Simulation summary

HSE06@PBE run on monoclinic Mg5ZnO6 [C2/m, #12], +3% shear strain between [001] and [010] finished: calculated band gap = 5.47 eV
GGA-PBEsol run on TiSi2NbC4 [P3m1], -0.8% biaxial strain in the (0001) plane finished: density of states within about 0.2 eV of the Fermi level = 0.317 states/eV per atom, energy relative to the unstrained cell = 2.068 meV/atom, mean in-plane stress, positive in tension = -3.394 GPa
MACE-MPA-0 (machine-learned potential) run on orthorhombic ordered GeS0.4Se0.6 [Immm, #71] finished: lowest optical phonon at the zone centre (negative if imaginary) = -99.01 cm⁻¹
GGA-PBEsol run on cubic SnPb3 [Fm-3m, #225] finished: density of states within about 0.2 eV of the Fermi level = 0.564 states/eV per atom
PBE+D3(BJ) run on hexagonal BiTeF [P6_3mc, #186] finished: hole mass (harmonic mean over directions) = 0.411 m_e, shear modulus (Hill average) = 9.22 GPa, Young's modulus (Hill average) = 25.36 GPa, elastic constant C11 = 71.72 GPa, elastic constant C12 = 28.03 GPa
GGA-PBE run on rutile TaO2 [P42/mnm] finished: density = 9.839 g/cm³, mean distance to the nearest neighbour = 2.023 Å, lattice constant a = 4.999 Å, lattice constant c = 2.876 Å, mean distance from the Ta site to its 6 nearest neighbours = 2.065 Å; vs observed: density 10 g/cm³ (tetragonal, 298 K), a = 4.71, c = 3.06 Å (rutile)
GGA-PBEsol run on orthorhombic ordered Cd0.25Zn0.75 [Pmm2, #25], -0.8% uniaxial strain along [010] (remark: doubtful: it relaxed to a cell whose proportions differ from the given one's by over 8%) finished: density of states within about 0.2 eV of the Fermi level = 0.242 states/eV per atom, mean Fermi velocity = 9.618 10⁵ m/s, energy relative to the unstrained cell = 0.096 meV/atom, uniaxial stress, positive in tension = -0.681 GPa
HSE06@PBE run on trigonal WMo3SeTe7 [P3m1, #156], +3% uniaxial strain along [11-20] finished: calculated smallest direct gap = 1.032 eV
MACE-MPA-0 (machine-learned potential) run on Cu2AgSn [Fm-3m], +2.25% biaxial strain in the (001) plane finished: volume = 16.1 Å³ per atom
r2SCAN+rVV10 run on monoclinic ordered W0.25Mo0.75O3 [Pm, #6] finished: calculated band gap = 1.70 eV
LDA (VWN) run on HfVS4, 2D sheet finished: magnetic moment = 0.12 μB per atom
vdW-DF run on ferroelectric lithium niobate [R3c, #161] finished: elastic constant C44 = 37.57 GPa, Poisson's ratio (Hill average) = 0.291, longitudinal speed of sound in a polycrystal = 6.140 km/s, transverse speed of sound in a polycrystal = 3.333 km/s, elastic Debye temperature = 493.8 K; vs observed: C44 59.84 GPa (296 K, ultrasonic velocities), Poisson's ratio 0.25, longitudinal speed of sound 6.6 km/s (single crystal), transverse speed of sound 3600 m/s (single crystal, quasi-shear wave, about 5 deg from Z axis in Y-Z plane), Debye temperature 560 K (calorimetric, approximate; same value from elastic constants)
GGA-PBE run on monoclinic YScAlN3 [C2/m, #12], at 3 GPa finished: electron effective mass = 0.29 electron masses
r²SCAN run on SnHfSi2O8 [Cm] finished: hole mass (harmonic mean over directions) = 2.120 m_e, energy relative to the Pm order with 22% unlike pairs = -6.960 meV/atom
MACE-MPA-0 (machine-learned potential) run on orthorhombic CoAgCu2 [Cmmm, #65] finished: formation energy = 0.26 eV per atom
B3LYP run on orthorhombic titanium orthosilicate [Cmmm, #65], +3% biaxial strain in the (001) plane, other dimensions held finished: calculated band gap = 3.00 eV
SevenNet-l3i5 (machine-learned potential) run on RuCoNi [I4mm] finished: formation energy = 0.11 eV per atom
CHGNet 0.3.0 (machine-learned potential) run on lonsdaleite germanium finished: shear modulus (Hill average) = 2.78 GPa, Young's modulus (Hill average) = 8.20 GPa, elastic constant C11 = 52.02 GPa, elastic constant C12 = 50.37 GPa, elastic constant C13 = 47.24 GPa, elastic constant C33 = 57.64 GPa; vs observed: Ge (Fd-3m): shear modulus 56.46 GPa, Young's modulus 130.3 GPa (298 K, quasi-isotropic)
MACE-MPA-0 (machine-learned potential) run on orthorhombic CoPtCu2Al8 [C222, #21] (remark: without LO-TO splitting) finished: highest zone-center phonon = 331 cm⁻¹
RPBE run on hexagonal MoNbS4 [P-6m2, #187], +1.2% biaxial strain in the (0001) plane finished: density of states within about 0.2 eV of the Fermi level = 0.443 states/eV per atom
GGA-PBEsol run on CuInTe2 [I-42d] finished: bulk modulus = 50 GPa; vs observed: bulk modulus 36 GPa
GGA-PBEsol run on Co3NiSi8 [C2/m], +1% biaxial strain in the (001) plane finished: volume = 12.7 Å³ per atom
GGA-PBEsol run on cubic ordered Al0.75Ga0.25N [Pm-3m, #221], at 9 GPa (remark: without LO-TO splitting) finished: highest zone-center phonon = 708 cm⁻¹
r2SCAN+rVV10 run on orthorhombic indium(I) iodide [Cmcm, #63] finished: calculated smallest direct gap = 1.474 eV